First-principles data

| formula | symmetry | case | lab value | theory | remark | result |
|---|---|---|---|---|---|---|
| SrMg2WN4 | Pmn2_1 | neutral Mg interstitial, periodic cell with 32 atoms | - | DFT-HSE06 | - | theoretical widest gap near the Fermi level 2.107 eV; theoretical gap between filled and empty levels 0.821 eV |
| PbSnSTe | P-1 | neutral Te vacancy (next to 2 Pb and 4 Sn), periodic cell with 32 atoms | - | r2SCAN+SOC | - | theoretical widest gap near the Fermi level 0.489 eV; theoretical gap between filled and empty levels 0.000 eV |
| AsNbO4 | P-1 | neutral Nb interstitial, periodic cell with 36 atoms | - | HSE06+D3(BJ) | doubtful | theoretical widest gap near the Fermi level 1.724 eV |
| skutterudite IrP3 | Im-3 | - | - | TASK | - | theoretical widest gap near the Fermi level 0.418 eV; theoretical gap between filled and empty levels 0.418 eV |
| SnSi5C6 | P-4m2 | neutral C vacancy (site 2 of 3), periodic cell with 48 atoms | - | DFT-HSE06 | doubtful | theoretical widest gap near the Fermi level 1.324 eV; net spin moment of the cell 0.000 μB |
| RbAlC2O6 | R-3 | Co on the Al site, sublattice concentration 1/4 | - | DFT-HSE06 | doubtful | theoretical widest gap near the Fermi level 2.694 eV |
| Mg3VO4 | Pm-3m | - | - | DFT-r2SCAN | - | theoretical widest gap near the Fermi level 1.679 eV; theoretical gap between filled and empty levels 1.679 eV |
| wolframite-type scandium orthotantalate | - | - | - | AM05 | - | theoretical widest gap near the Fermi level 4.039 eV; theoretical gap between filled and empty levels 4.039 eV |
| InZnBr3 | P1 | neutral Zn-on-In antisite (site 2 of 2), 30-atom cell | - | MS-B86bl | - | theoretical widest gap near the Fermi level 1.455 eV; theoretical gap between filled and empty levels 0.831 eV |
| AcOH | R-3m | N on the O site, sublattice concentration 1/8 | - | DFT-r2SCAN | doubtful: the run may have ended in a false, metastable or unconverged electronic or spin state | theoretical widest gap near the Fermi level 2.825 eV; theoretical gap between filled and empty levels 0.000 eV |
| Ba3Sb2P | P-62m | neutral Sb vacancy, periodic cell with 36 atoms | - | DFT-r2SCAN | - | theoretical widest gap near the Fermi level 0.228 eV; theoretical gap between filled and empty levels 0.000 eV |
| K2Ca2PAs | P4mm | Ge on the As site, sublattice concentration 1/4 | - | DFT-PBEsol | - | theoretical widest gap near the Fermi level 0.937 eV; theoretical gap between filled and empty levels 0.000 eV |
| ThPdPb | F-43m | neutral Pd vacancy, periodic cell with 24 atoms | - | B3LYP+SOC | - | theoretical widest gap near the Fermi level 0.447 eV; theoretical gap between filled and empty levels 0.447 eV |
| Cs4RbKSb2 | P-6m2 | - | - | B3PW91 | - | theoretical widest gap near the Fermi level 1.119 eV; theoretical gap between filled and empty levels 1.119 eV |
| 21R-SiC | R3m | Sn substituting for Si (site 1 of 7), 14.3% Sn | undoped SiC (21R, R3m): band gap 2.86 eV (exciton energy gap, at 4.2 or 6 K) | RS-DDH | - | theoretical widest gap near the Fermi level 1.663 eV; theoretical gap between filled and empty levels 1.663 eV |
| CsCl2 | P-1 | - | - | DFT-r2SCAN | - | theoretical widest gap near the Fermi level 2.756 eV; theoretical gap between filled and empty levels 2.756 eV |
| Al4NP2As | Pmm2 | neutral N vacancy, periodic cell with 32 atoms | - | HLE17 | - | theoretical widest gap near the Fermi level 0.543 eV; theoretical gap between filled and empty levels 0.000 eV |
| Mg3Y2Si3N8 | Pm | - | - | r2SCAN0 | - | theoretical widest gap near the Fermi level 3.366 eV; theoretical gap between filled and empty levels 3.366 eV |
| Hf2ZrS4Se2 | P1 | - | - | DD-RSH-CAM | - | theoretical widest gap near the Fermi level 1.625 eV; theoretical gap between filled and empty levels 1.625 eV |
| BaMnCO3F2 | P6_3/m | - | - | DFT-HSE06 | - | theoretical widest gap near the Fermi level 5.471 eV; theoretical gap between filled and empty levels 5.471 eV; largest spin moment on one atom 4.352 μB |
| In5Ga3Se8 | Pm | - | - | HSE06+D3(BJ) | - | theoretical widest gap near the Fermi level 1.211 eV; theoretical gap between filled and empty levels 1.211 eV |
| gadolinium sulfofluoride | P4/nmm | - | band gap 2.53 eV (optical absorption edge) | BEEF-vdW | - | theoretical widest gap near the Fermi level 1.134 eV; theoretical gap between filled and empty levels 1.134 eV |
| SrBi2O4 | C2/m | - | - | RS-DDH | - | theoretical widest gap near the Fermi level 4.450 eV; theoretical gap between filled and empty levels 4.450 eV |
| fergusonite yttrium orthoniobate | - | Bi on the Y site, sublattice concentration 1/4 | undoped YNbO4 (monoclinic fergusonite, C2/c): band gap 4.56 eV (powder, 300 K, diffuse reflectance) | DFT-HSE06 | - | theoretical widest gap near the Fermi level 4.395 eV; theoretical gap between filled and empty levels 4.395 eV |
| Mn3B2O6 | Pnnm | - | - | B3LYP | not the ground state | theoretical widest gap near the Fermi level 3.833 eV; theoretical gap between filled and empty levels 3.833 eV; largest spin moment on one atom 4.431 μB |
| RbPb2Br5 | Fmmm | - | RbPb2Br5 (I4/mcm): optical gap 3.42 eV (polarized optical absorption edge) | MS1 | - | theoretical widest gap near the Fermi level 3.231 eV; theoretical gap between filled and empty levels 3.231 eV |
| RaMnTeO6 | P312 | neutral Xe interstitial, 27-atom cell | - | r2SCAN+rVV10 | - | theoretical widest gap near the Fermi level 1.488 eV; theoretical gap between filled and empty levels 1.488 eV |
| GaAl3B2P6 | C2 | Ge on the P site (next to 2 Al and 2 B), sublattice concentration 1/18 | - | CAM-B3LYP | doubtful | theoretical widest gap near the Fermi level 2.937 eV |
| Mg3Zn18S9P2Te10 | Cm | distant dopant pair | - | DFT-HSE06 | - | theoretical widest gap near the Fermi level 1.713 eV; theoretical gap between filled and empty levels 0.000 eV |
| 3R-copper indium oxide | - | - | - | DFT-PBEsol | - | theoretical widest gap near the Fermi level 0.369 eV; theoretical gap between filled and empty levels 0.369 eV |
| Y3CuGeS7 | P63 | Cl substituting for S (site 2 of 3), 1 in 28 | undoped Y3CuGeS7 (hexagonal, P63): band gap 2.12 eV (approximate) | DFT-PBEsol | - | theoretical widest gap near the Fermi level 0.917 eV; theoretical gap between filled and empty levels 0.148 eV |
| beta-dibarium titanate | - | - | - | PBEsol+SOC | - | theoretical widest gap near the Fermi level 4.198 eV; theoretical gap between filled and empty levels 4.198 eV |